DFT results

1. CuNiO₂ (I4₁/amd): HSEsol largest atomic magnetic moment 1.65 μ_B, magnetisation μ0M 0.00 T, energetic preference for ferromagnetism over the lowest-lying alternative ordering -92 meV per magnetic atom
2. CuTiO3 (Ibca): r2SCAN+U largest atomic magnetic moment 0.71 μ_B, magnetisation μ0M 0.00 T, energetic preference for ferromagnetism over the lowest-lying alternative ordering -6 meV per magnetic atom
3. post-perovskite calcium iridate: r²SCAN (remark: the magnetic order is undecided) largest atomic magnetic moment 0.41 μ_B, magnetisation μ0M 0.00 T, absolute spin polarisation at the Fermi level 0.00 %, energetic preference for ferromagnetism over the lowest-lying alternative ordering -2 meV per magnetic atom [lab value: saturation moment per atom 0.008 μB (polycrystal, 5 K, SQUID magnetometry)]
4. Ca₃VO₄ (I4/mmm): r2SCAN+U largest atomic magnetic moment 2.27 μ_B, magnetisation μ0M 0.00 T, energetic preference for ferromagnetism over the lowest-lying alternative ordering -44 meV per magnetic atom
5. Mn₂FeCo₂ (I4/mmm): r²SCAN largest atomic magnetic moment 3.37 μ_B, magnetisation μ0M 0.00 T, absolute spin polarisation at the Fermi level 0.00 %, energetic preference for ferromagnetism over the lowest-lying alternative ordering -92 meV per magnetic atom
6. MgMnPt (P4/nmm): r²SCAN largest atomic magnetic moment 3.95 μ_B, magnetisation μ0M 0.00 T, absolute spin polarisation at the Fermi level 0.00 %, energetic preference for ferromagnetism over the lowest-lying alternative ordering -239 meV per magnetic atom
7. copper chromium disulfide (CuCrS₂) (P3m1): r2SCAN+rVV10 largest atomic magnetic moment 2.78 μ_B, magnetisation μ0M 0.00 T, energetic preference for ferromagnetism over the lowest-lying alternative ordering -7.5 meV per magnetic atom [lab value: CuCrS2 (R3m): ordered moment 2.37 μB (for Cr, by neutron diffraction)]
8. NiMnCr2O6 (R3): r2SCAN+U largest atomic magnetic moment 2.95 μ_B, magnetisation μ0M 0.85 T, energetic preference for ferromagnetism over the lowest-lying alternative ordering -32 meV per magnetic atom
9. cuspidine-type Gd₄Ga₂O₉: r²SCAN (remark: the magnetic order is undecided) largest atomic magnetic moment 6.86 μ_B, magnetisation μ0M 0.00 T, energetic preference for ferromagnetism over the lowest-lying alternative ordering -3 meV per magnetic atom
10. Ba₃Ir₂O₉ (P6₃/mmc): HSE06 (remark: the magnetic order is undecided) largest atomic magnetic moment 1.04 μ_B, magnetisation μ0M 0.00 T, energetic preference for ferromagnetism over the lowest-lying alternative ordering -48 meV per magnetic atom
11. Cu₂ZnNiO₄ (P4₁22): HSEsol largest atomic magnetic moment 1.66 μ_B, magnetisation μ0M 0.00 T, energetic preference for ferromagnetism over the lowest-lying alternative ordering -64 meV per magnetic atom
12. Fe₁₂O₁₃ (P1̄): r2SCAN+U largest atomic magnetic moment 3.90 μ_B, magnetisation μ0M 0.00 T, energetic preference for ferromagnetism over the lowest-lying alternative ordering -45 meV per magnetic atom
13. MgNi2O3 (Immm): r2SCAN+U largest atomic magnetic moment 1.67 μ_B, magnetisation μ0M 0.00 T, energetic preference for ferromagnetism over the lowest-lying alternative ordering -79 meV per magnetic atom
14. VTc₇ (P6̄m2): r²SCAN largest atomic magnetic moment 0.85 μ_B, magnetisation μ0M 0.11 T, absolute spin polarisation at the Fermi level 7 %, energetic preference for ferromagnetism over the lowest-lying alternative ordering 16 meV per magnetic atom
15. LiFe₂CrV₂O₈ (Cm): r2SCAN+U largest atomic magnetic moment 3.90 μ_B, magnetisation μ0M 0.00 T, energetic preference for ferromagnetism over the lowest-lying alternative ordering -130 meV per magnetic atom
16. Cu15Zn20FeS36 (P3m1): r²SCAN largest atomic magnetic moment 3.44 μ_B, magnetisation μ0M 0.03 T, absolute spin polarisation at the Fermi level 10 %, energetic preference for ferromagnetism over the lowest-lying alternative ordering 6 meV per magnetic atom
17. La3AlTiS7 (P63): r²SCAN (remark: the magnetic order is undecided) largest atomic magnetic moment 1.22 μ_B, magnetisation μ0M 0.08 T, energetic preference for ferromagnetism over the lowest-lying alternative ordering 0.0 meV per magnetic atom
18. CoRu (Pmma): r²SCAN largest atomic magnetic moment 1.68 μ_B, magnetisation μ0M 0.00 T, absolute spin polarisation at the Fermi level 0.00 %, energetic preference for ferromagnetism over the lowest-lying alternative ordering -28 meV per magnetic atom
19. Mn₇FeO₁₆(NO₂) (P1): r2SCAN+U largest atomic magnetic moment 3.89 μ_B, magnetisation μ0M 0.00 T, energetic preference for ferromagnetism over the lowest-lying alternative ordering -27 meV per magnetic atom
20. calcium pernitride (CaN₂) (R3̄m): vdW-DF3-opt2 largest atomic magnetic moment 0.30 μ_B, magnetisation μ0M 0.00 T, energetic preference for ferromagnetism over the lowest-lying alternative ordering -50 meV per magnetic atom
21. Ti₆PtPb (Pm3̄): r²SCAN (remark: the magnetic order is undecided) largest atomic magnetic moment 0.22 μ_B, magnetisation μ0M 0.00 T, absolute spin polarisation at the Fermi level 0.00 %, energetic preference for ferromagnetism over the lowest-lying alternative ordering -1 meV per magnetic atom
22. CaGdCoNi3 (R3m): r²SCAN largest atomic magnetic moment 7.18 μ_B, magnetisation μ0M 0.64 T, absolute spin polarisation at the Fermi level 44 %, energetic preference for ferromagnetism over the lowest-lying alternative ordering -50 meV per magnetic atom
23. lithium nickel phosphate (LiNiPO₄) (Imma): r2SCAN+U largest atomic magnetic moment 1.71 μ_B, magnetisation μ0M 0.00 T, energetic preference for ferromagnetism over the lowest-lying alternative ordering -10 meV per magnetic atom [lab value: LiNiPO4 (olivine, Pnma): ordered moment 2.2 μB (for Ni)]
24. Ni₅Te₄ (I4/m): r²SCAN (remark: the magnetic order is undecided) largest atomic magnetic moment 0.33 μ_B, magnetisation μ0M 0.00 T, absolute spin polarisation at the Fermi level 0.00 %, energetic preference for ferromagnetism over the lowest-lying alternative ordering -2 meV per magnetic atom